First-principles data

[DFT-PBE] wurtzite CuI (space group P63mc), +2% uniaxial strain along [0001]: calculated band gap = 1.10 eV; vs observed: unstrained CuI (zincblende, F-43m): band gap = 3.1 eV
[DFT-PBE] TaInB4 (space group Pmmm) (remark: without LO-TO splitting): top optical phonon = 916 cm-1
[DFT-PBE] cubic SrZrO3 (space group Pm-3m): volume = 14.5 Å³/atom; vs observed: SrZrO3 (Pnma): volume = 13.79 Å³/atom (diffraction)
[SevenNet-l3i5 (machine-learned potential)] 3C-SiC, -1.5% axial strain in the [110] direction (remark: without LO-TO splitting): top optical phonon = 706 cm-1; vs observed: unstrained SiC (3C (zinc blende), F-43m): highest zone-centre phonon = 797.5 cm⁻¹ (292 K, FTIR reflectance)
[PET-OMAD-S+D3(BJ) (machine-learned potential)] hexagonal Nb3SeI7 (space group P63mc), external pressure of 2 GPa: volume = 26.5 Å³/atom
[DFT-PBE] Zr2Fe3Ge (space group P63/mmc): net moment = 0.66 μB/atom
[HSE06@PBE] rhombohedral InAlO3 (space group R32): calculated smallest direct gap = 4.494 eV
[B3LYP] orthorhombic Na2NiO2 (space group Immm), uniaxial ε_[100] = +3%, ε_⊥ = 0: calculated band gap = 3.62 eV